DFT results

Q: What does GGA-PBEsol give for a 2D form of Sn2Ge3S7Se3 (remark: doubtful)?
A: The conduction band minimum below the vacuum level is 5.59 eV.

Q: What does GGA-PBE give for ZnMg3CoO5 (space group Imm2) (remark: doubtful)?
A: The near-Fermi-level density of states (DOS, window half-width ≈ 0.4 eV) is 0.302 states/eV per atom and the spin polarization ratio near the Fermi energy is -80.25 %.

Q: What does GGA-PBEsol give for a 2D form of SnTiSe2S2 (remark: doubtful: it includes the strain energy of another functional's geometry)?
A: The mixing energy relative to isostructural TiSnS4 and TiSnSe4 sheets is 0.323 meV/atom.

Task: estimate the MACE-MPA-0+D3(BJ) (machine-learned potential) result for a 2D form of MoWSe4 (space group Cm) (1-layer).
Answer: energy of cleavage 0.48 J m⁻²

Task: estimate the PBE+SOC result for the Cs2BrI (110) surface (space group P4/mmm) (film 15.5 angstroms in thickness).
Answer: ionisation energy 4.85 eV

Task: estimate the LAK result for the (100) surface of GeSi5 (space group Imm2) (7.8 Å film, hydrogen-capped).
Answer: conduction band minimum below the vacuum level 3.16 eV

Task: estimate the PBE+D3(BJ) result for the (11-20) surface of wurtzite CuCl (space group P63mc) (5.6 Å film).
Answer: conduction band minimum below the vacuum level 3.35 eV

Q: What does GGA-PBEsol give for NiPtGe2 (space group P2_1/m)?
A: The cell length a is 5.440 angstrom, the b lattice parameter is 3.599 angstrom, the unit-cell parameter c is 6.004 angstrom, the D_calc is 11.27 g/cc, the mean NN distance is 2.390 angstrom and the lattice parameter β (conventional cell) is 90.09 °.

Q: What does MACE-MPA-0 (machine-learned potential) give for Nb2Y5LaO14 (space group C2/m)?
A: The E_f is -3.45 eV atom⁻¹.

Task: estimate the LDA result for the ZrS2 (100) surface (space group Pca2_1) (film 12.8 angstroms in thickness).
Answer: conduction band minimum below the vacuum level 3.40 eV

Q: What does GGA-PBEsol give for a 2D form of In4TeS3 (remark: doubtful)?
A: The conduction band minimum below the vacuum level is 3.89 eV.

Task: estimate the GGA-PBE result for PbSi3Ge4 (space group Pm).
Answer: cell length a 7.132 angstrom, b lattice parameter 4.075 angstrom, unit-cell parameter c 7.176 angstrom and lattice parameter β (conventional cell) 109.4 °

Q: What does GGA-PBEsol give for a 2D form of B2CTe?
A: The near-Fermi-level density of states (DOS, window half-width ≈ 0.4 eV) is 0.247 states/eV per atom.

Q: What does LDA give for SbFeSe3 (space group R3)?
A: The maximum local spin moment is 2.983 Bohr magnetons.

Q: What does SevenNet-l3i5 (machine-learned potential) give for matlockite-type SrFCl (space group P4/nmm)?
A: The cell volume per atom is 20.4 Å3/atom.
As measured, it has a volume of 19.74 Å³/atom (diffraction).

Q: What does HSE06@PBE give for the SiO2 (010) surface (space group Pna2_1) (film 7.1 angstroms in thickness)?
A: The conduction band minimum below the vacuum level is 3.85 eV.
In the lab, SiO2 (amorphous) shows an electron affinity of 0.9 eV (298 K).

Task: estimate the SCAN result for Bi2SnSe2S (space group Imm2) (remark: doubtful: it includes the strain energy of another functional's geometry).
Answer: E_f -0.14 eV atom⁻¹

Task: estimate the revPBE result for beta-tin Si.
Answer: near-Fermi-level density of states (DOS, window half-width ≈ 0.2 eV) 0.351 states/eV per atom and mean magnitude of the group velocity on the Fermi surface 12.58 10⁵ m/s

Task: estimate the r2SCAN+D3(BJ) result for In2CdS4 (space group Ama2) (remark: doubtful: it includes the strain energy of another functional's geometry).
Answer: E_f -0.82 eV atom⁻¹

Q: What does HSE06@PBE give for the Ta2O5 (010) surface (space group Cmmm) (film 19.7 angstroms in thickness)?
A: The ionisation energy is 6.82 eV.

Q: What does r²SCAN give for the (001) surface of rock-salt HfC (space group Fm-3m) (11.6 Å film)?
A: The work function φ is 4.18 eV.
Measurements on HfC (Fm-3m) find a work function of 3.4 eV.

Q: What does vdW-DF-cx give for the AlAuTe2 (11-20) surface (space group R3m) (film 4.5 angstroms in thickness)?
A: The ionisation energy is 5.33 eV.

Task: estimate the r2SCAN+rVV10 result for WSTe (space group P-6m2).
Answer: cell length a 3.341 angstrom and unit-cell parameter c 26.75 angstrom

Task: estimate the GGA-PBEsol result for V substituting for Si (site 2 of 2) in ZrSiC2 (space group P3m1) (1 in 8).
Answer: total magnetic moment per cell 1 Bohr magnetons and maximum local spin moment 0.077 Bohr magnetons

Q: What does GGA-PBEsol give for Pd2TeSeS2 (space group Pc)?
A: The E_f is -0.28 eV atom⁻¹.

Task: estimate the GGA-PBEsol result for the (11-20) surface of InGaSbAs (space group R3m) (6.5 Å film).
Answer: surface energy per unit area 0.58 J m⁻²

Task: estimate the GGA-PBEsol result for a silicon-on-arsenic substitution (site 1 of 3) in Ga2PAs (space group Pm) (1 of 6 replaced) (remark: doubtful).
Answer: energy of substitution 1.35 eV

Q: What does HSE03 give for a 2D form of BiBr3 (space group P-31m) (1-layer)?
A: The computed energy band gap is 3.57 eV.

Task: estimate the PBE+D3(BJ) result for the L12 MgAg3 (111) surface (space group Pm-3m) (film 7.2 angstroms in thickness).
Answer: computed energy band gap 0.00 eV

Task: estimate the rev-vdW-DF2 result for the neutral fluorine interstitial in MoSeTe (space group P-3m1) (24-atom simulation cell).
Answer: max. displacement of host atoms 0.186 angstrom

Q: What does GGA-PBEsol give for Ni2BaPAs (space group I4mm)?
A: The near-Fermi-level density of states (DOS, window half-width ≈ 0.2 eV) is 0.752 states/eV per atom, the Voigt–Reuss–Hill shear modulus is 34.72 GPa, the E_VRH is 90.77 GPa, the elastic stiffness coefficient c11 is 152.4 GPa, the elastic stiffness coefficient c12 is 22.32 GPa and the elastic stiffness coefficient c13 is 66.33 GPa.

Task: estimate the GGA-PBEsol result for a neutral Ge vacancy in a sheet of GeSSe (under -1% of biaxial strain in its plane, 36-atom cell).
Answer: computed largest energy gap near the Fermi level 0.264 eV and computed E_gap (HOMO-LUMO) 0.000 eV